Q: What does DFT-PBE give for a wurtzite AlP(11-20) slab (t_film = 3.9 Å)?
A: The mean nearest-neighbour (NN) spacing is 2.308 Å, the slab thickness between the outermost nuclei is 2.275 Å and the minimum atomic pair distance r_min is 2.308 Å.

Task: estimate the PBE+D3(BJ) result for a 2D form of ZrSeTe [P3m1] (N = 2 layers).
Answer: energy of cleavage 0.5 J/m2

When GeSe (Pnma) is measured, the smallest direct gap is 1.52 eV (nanostructure, 4 layers, diffuse reflectance).
Task: estimate the HSE06@PBE result for a 2D form of α-GeSe (1L).
Answer: computed minimum direct band gap 1.618 eV

Q: What does PBE+D3(BJ) give for an anti-K2NiF4-type Ca4P2O(100) slab (t_film = 6.8 Å) (remark: doubtful: it includes the strain energy of another functional's geometry)?
A: The surface energy is 1.2 J/m2.

Q: What does mBJ give for Mg2ZnO3 [Cc]?
A: The computed widest gap in the density of states around EF is 4.250 eV and the computed energy gap between occupied and unoccupied states is 4.250 eV.

Task: estimate the DFT-PBEsol result for HfTi5N6 [P2/m].
Answer: E_form -1.9 eV per atom

Q: What does DFT-PBEsol give for a CoPdGe2(100) slab [P21] (t_film = 9.5 Å)?
A: The mean nearest-neighbour (NN) spacing is 2.378 Å, the slab thickness between the outermost nuclei is 8.517 Å and the minimum atomic pair distance r_min is 2.276 Å.

Q: What does DFT-r2SCAN give for Sc4In2AlGaN8 [Fmm2]?
A: The E_form is -1.2 eV per atom.